Computed values

Q: What does r2SCAN with the coupling to phonons give for Hf3Be4C5 (space group R-3m)?
A: The electronic heat capacity coefficient γel (r2SCAN functional) is 2.70 mJ/(mol K²).

Task: estimate the r2SCAN result for HfNbMoGa2 (space group Cmmm).
Answer: mass per unit volume 10.05 g/cm3, energy relative to competing phases 48 meV per atom, E_coh per atom 5.22 eV/atom and total DOS at the Fermi energy 0.37 per eV per atom

Task: estimate the r2SCAN result for KLiO2 (space group P63/mmc).
Answer: ε∞ (r2SCAN) 2.59

Task: estimate the an independent-particle absorption spectrum (r2SCAN, shifted to HSE06's gap) result for orthorhombic Ga2Se3.
Answer: theoretical energy of the absorption threshold above the fundamental gap 0.46 eV, birefringence at 589 nm 0.075 and real part of the complex refractive index at 589 nm 2.88
Measurements on Ga2Se3 (F-43m) find a refractive index of 2.7 (Wemple-DiDomenico fit to the index from reflectance below the gap).

Task: estimate the HSE06 result for HfSiO4 (space group I41/amd) (remark: with a line 91% as strong at 339 cm⁻¹).
Answer: position of the strongest Raman peak above 50 cm⁻¹ (HSE06) 1030 cm^-1

Q: What does r2SCAN+D3 give for the (21-30) surface of Ba3C (space group P63/mcm)?
A: The specific surface energy is 0.29 J/m^2.

Task: estimate the r2SCAN+rVV10 result for LiBiTe2 (space group Fd-3m).
Answer: mass per unit volume 6.68 g/cm3, energy relative to competing phases 6 meV per atom and E_coh per atom 2.90 eV/atom

Q: What does r2SCAN give for Y6Sc7Te14 (space group R-3)?
A: The enthalpy of formation is -1.43 eV/atom.

Task: estimate the r2SCAN+rVV10 result for ZrNb2WO4(AsO4)4 (space group P4).
Answer: energy separation between the highest and second-highest valence bands at the VBM k-point 0.50 eV, smallest energy separation to the next band among states near the valence band maximum 0.40 eV and absolute VBM offset between spin channels 0.00 eV

Q: What does r2SCAN give for Li2CuSi (space group F-43m)?
A: The enthalpy of formation is -0.28 eV/atom.

Q: What does r2SCAN+U give for Ni5HfO4(BO3)2 (space group Pnma)?
A: The enthalpy of formation is -2.08 eV/atom.

Q: What does r2SCAN+rVV10 give for the (0 3 1) surface of InGeTe2 (space group P21/c)?
A: The specific surface energy is 0.30 J/m^2.